[PBE+U] tetragonal Gd2CoIn8 [No. 123]: heat of formation = -0.31 eV per atom
[PET-OMAD-S (machine-learned potential)] tetragonal PtZnAl4 [No. 97]: heat of formation = -0.36 eV per atom
[MACE-MPA-0 (machine-learned potential)] LaYLu2O6 [P4/mmm]: heat of formation = -3.23 eV per atom
[DFT-PBEsol] Ge6C5 [C2/m]: heat of formation = 1.07 eV per atom
[DFT-r2SCAN] CuAu-ordered GaAlN2: heat of formation = -1.10 eV per atom
[PET-MAD-S 1.6+D3(BJ) (machine-learned potential)] hexagonal SnGe3 [No. 187]: heat of formation = 0.05 eV per atom
[DFT-PBEsol] orthorhombic Ta3Mo5 [No. 47]: heat of formation = -0.12 eV per atom
[r2SCAN+rVV10] Sb4Se3S3, 2D sheet (remark: doubtful: it includes the strain energy of another functional's geometry): heat of formation = -0.17 eV per atom
[PET-OMAD-S (machine-learned potential)] monoclinic W2GeSi3 [No. 8]: heat of formation = -0.33 eV per atom
[DFT (LDA)] rhombohedral InAlSb2 [No. 160]: heat of formation = -0.12 eV per atom
[DFT-PBEsol] rhombohedral Bi2RuAlO6 [No. 148]: heat of formation = -1.59 eV per atom
[DFT-PBEsol] monoclinic GeSi5C5Sn [No. 8]: heat of formation = 0.23 eV per atom
[DFT-PBE] orthorhombic TiNbRu4RhAl3 [No. 38] (remark: doubtful: it includes the strain energy of another functional's geometry): heat of formation = -0.66 eV per atom
[SCAN] hexagonal HfZr2N3 [No. 187] (remark: doubtful: it includes the strain energy of another functional's geometry): heat of formation = -1.95 eV per atom
[DFT-PBEsol] L12 Pt3Ga: heat of formation = -0.47 eV per atom [experimental value: formation enthalpy = -165 kJ/mol (powder, direct synthesis calorimetry at 1373 K)]
[PET-OMat-S (machine-learned potential)] PbMgSeTe [P3m1]: heat of formation = -0.66 eV per atom
[PET-OMat-S (machine-learned potential)] antiperovskite Sc3InC [No. 221]: heat of formation = -0.70 eV per atom
[DFT-PBE] hexagonal TaRu3 [No. 194]: heat of formation = -0.17 eV per atom
[PET-OMat-S (machine-learned potential)] rhombohedral SnSi4Ge5 [No. 160]: heat of formation = 0.07 eV per atom
[DFT-r2SCAN] trigonal In2GaP3 [No. 156] (remark: doubtful: it includes the strain energy of another functional's geometry): heat of formation = -0.38 eV per atom
[DFT-PBE] orthorhombic NaLiTa2O6 [No. 65]: heat of formation = -2.65 eV per atom
[DFT-r2SCAN] VRh3 [Pm-3m]: heat of formation = -0.42 eV per atom
[DFT-PBE] monoclinic Pb6SSe5 [No. 8]: heat of formation = -0.48 eV per atom
[PET-OMat-S (machine-learned potential)] monoclinic NiAl5 [No. 12]: heat of formation = -0.14 eV per atom
[DFT-r2SCAN] hexagonal Mo3NbS8 [No. 187] (remark: doubtful: it includes the strain energy of another functional's geometry): heat of formation = -1.00 eV per atom
[revPBE] orthorhombic PbSe [No. 63] (remark: doubtful: it includes the strain energy of another functional's geometry): heat of formation = -0.47 eV per atom [experimental value: PbSe (Fm-3m): formation enthalpy = -100.3 kJ/mol (single crystal, from cell data at 490-600 K, recalculated to 298.15 K, electrochemical cell)]
[DFT-PBE] WTiV2O8 [C2/m]: heat of formation = -2.43 eV per atom
[SevenNet-0 (machine-learned potential)] δ-NiIn [Pm-3m]: heat of formation = -0.12 eV per atom [experimental value: NiIn (P6/mmm): formation enthalpy = -47.3 kJ/mol (at 298 K)]
[DFT-PBEsol] cubic Ru7Co [No. 229] (remark: doubtful): heat of formation = 0.63 eV per atom
[PET-MAD-S 1.6 (machine-learned potential)] tetragonal SrN2 [No. 139]: heat of formation = -0.65 eV per atom
[DFT-PBE] orthorhombic CsGaOS [No. 25] (remark: doubtful: it includes the strain energy of another functional's geometry): heat of formation = -1.07 eV per atom
[DFT (LDA)] ZrMoN2 [P3m1] (remark: doubtful: it includes the strain energy of another functional's geometry): heat of formation = -1.23 eV per atom